Calculated properties

Q: What does PBEsol on HSE06 geometries give for aluminum on the silicon site complexed with copper at an interstitial site in quartz (SiO2) (P3221) (charge +1, spin 1/2, about C1 symmetry, nucleus: Si with 4 O at 1.59 to 1.64 Å, 2.8 Å from the atom with the most spin)?
A: The spin-up minus spin-down electron count in the atom's Voronoi cell is 0.002 electrons.

Q: What does DD-PBE0 give for molecular O2 at an interstitial site in a-InGaZnO4 (at a site next to a void, relaxing in charge state 0 to triplet O2 with one O–In bond of 2.62 Å and the other O not bonded to any metal) (remark: a learned potential made the glass; not checked against measurements, and a related check on crystals missed; one site in one model; includes a lasting rearrangement of the glass)?
A: The (0/−2) charge transition level below the CBM is 1.08 eV and the (−1/−2) charge transition level below the CBM is 1.10 eV.

Q: What does ωB97X-D3(BJ) give for gaseous SbH2F (name: fluorodihydridoantimony)?
A: The zero-point energy E_ZP is 0.424 eV.

In experiments on Al3Sc (Pm-3m), the bulk modulus is 91.5 GPa (L12 ordered cubic, 298 K).
Task: estimate the r2SCAN result for Al3Sc (Pm-3m).
Answer: B_0 94 GPa

Q: What does r2SCAN+rVV10 give for wurtzite GaN with Sc on 16.7% of the cation sites, with the dopants confined to every second basal plane (stress-free, Ga40Sc8N48 cell)?
A: The a-axis length is 3.234 angstrom and the c lattice parameter is 5.204 angstrom.

Q: What does a collision-limit estimate on ωB97M(2)//PBE0-D3(BJ) give for the gas-phase reaction SnH3Me → SnH3 + Me (remark: not checked against measurements)?
A: The log10 of the upper limit to the high-pressure-limit rate constant (s⁻¹) at 200 °C is -14.4, the log10 of the upper limit to the high-pressure-limit rate constant (s⁻¹) at 300 °C is -8.8 and the log10 of the upper limit to the high-pressure-limit rate constant (s⁻¹) at 400 °C is -4.9.

Task: estimate the r2SCAN-D4//PBE0-D3(BJ) result for the gas-phase reaction NbCl5 + SiH4 → NbHCl4 + SiH3Cl (remark: not checked against measurements).
Answer: single-step enthalpy barrier at 298 K from separated reactants 71.8 kJ mol⁻¹

Task: estimate the HSE06-D3(BJ)//r2SCAN+rVV10 result for the reaction C2H2(g) → C2H2* (addition to dangling bonds; one C atom bonds to each site) at the two atoms of one dimer (bare Ge and bare Ge) on 2×1-reconstructed clean Si(001) (2.36 nm² simulation cell) (remark: r2SCAN+rVV10 missed its lab check on barriers).
Answer: forward reaction barrier from the adsorbed state 0.32 eV, saddle-point energy relative to the separated reactants -0.34 eV and reverse activation barrier E_a(rev) 1.70 eV

Task: estimate the r2SCAN-D4//ωB97X-D3(BJ) result for the gas-phase ion-pair formation e⁻ + Ni(NMe2) → Ni⁺ + NMe2⁻ + e⁻ (remark: not checked against measurements; the double hybrid and the other functionals disagree).
Answer: thermochemical onset at 0 K 10.23 eV

Task: estimate the r2SCAN result for C on O's site next to C on O's site in monoclinic HfO2 (P21/c) (charge -2, on the O site with 4 Hf at 2.14 to 2.25 Å and the O site with 3 Hf at 2.04 to 2.14 Å) (remark: such values missed their lab check).
Answer: O 1s BE(defective) − BE(pristine), initial state only, single atom, higher-valued of 2 kinds of site at 3.4 Å from the defect centre -0.27 eV, defect-induced change in the 1s binding energy of one oxygen atom 3.6 Å from the center of the defect (initial-state model, relative to the perfect crystal) -0.38 eV, defect-induced change in the 1s binding energy of one oxygen atom 4.5 Å from the center of the defect (initial-state model, relative to the perfect crystal) -0.57 eV, defect-induced change in the 1s binding energy of one oxygen atom 5.2 Å from the center of the defect (initial-state model, relative to the perfect crystal) -0.73 eV and defect-induced change in the 1s binding energy of one oxygen atom 5.3 Å from the center of the defect (initial-state model, relative to the perfect crystal) -0.65 eV

Task: estimate the RPBE//rev-vdW-DF2 result for HCOO-covered Mo(111) (periodic surface cell of 1.2 square nanometres) (remark: the surface itself rearranges).
Answer: E_f/adsorbate (mean) at 11.6 per nm², gas references H2O, CH4 and H2 2.21 eV

Q: What does r2SCAN give for a Ga atom (bonded to 4 O; 3.66 Å from the defect) at an O vacancy holding two H (charge 0; as two H on metals; the missing O was bonded to 1 In and 2 Ga; nearest metals Ga at 1.9 Å, Ga at 2.0 Å, In at 2.2 Å, In at 3.2 Å and Ga at 3.2 Å) in amorphous In-Ga oxide (In:Ga = 1:1) (remark: not checked against measurements; a learned potential made the glass; with the core hole its sign may differ)?
A: The Ga 1s BE shift (initial state only) vs. mean Ga BE of the defect-free film is 0.46 eV and the ΔE_B(Ga 1s, initial state) with respect to the same site in the defect-free cell is -0.01 eV.

Task: estimate the ωB97M-V/SMD//B3LYP-D4 with 12 explicit outer waters result for the aqueous equilibrium [Cd(H2O)7]²⁺ + C2H4O7P2⁴⁻ ⇌ [Cd(C2H4O7P2)(H2O)4]²⁻ + 3 H2O (ligand, in any protonation state: 1-hydroxyethane-1,1-diphosphonate) (remark: this method missed its lab check; the method's mean absolute error on like measurements is 1.8 log units).
Answer: common logarithm of the equilibrium binding constant at 25 °C 12.8 and standard Gibbs free energy of reaction at 25 °C -73.2 kJ mol⁻¹

Task: estimate the ωB97M-V/SMD//B3LYP-D4 result for the H3PO4-induced splitting of the Si–N bond in a water-solvated silicon nitride cluster (Si(NH2)(OH)2-NH2) (3 additional explicit H₂O, etchant at 1 mol L⁻¹, alternative pathway (associative) rather than the lowest found) (remark: this method missed its lab check; ωB97M-V's Si-N barriers are far below those from measured etch rates).
Answer: activation free energy at 25 °C (largest rise from the reactants or any earlier minimum) 34.5 kJ mol⁻¹

Task: estimate the ωB97M-V//ωB97X-D3(BJ) result for the gas-phase dissociative electron attachment e⁻ + MoMeF2 → MoF2⁻ + CH3 (remark: not checked against measurements; a ground state's spin is unsure).
Answer: thermochemical onset at 0 K 1.36 eV

Task: estimate the PBE0-D3(BJ)//ωB97X-D3(BJ) result for gaseous AsH2I (name: iodoarsine) (remark: not checked against measurements).
Answer: EA (adiabatic) 1.32 eV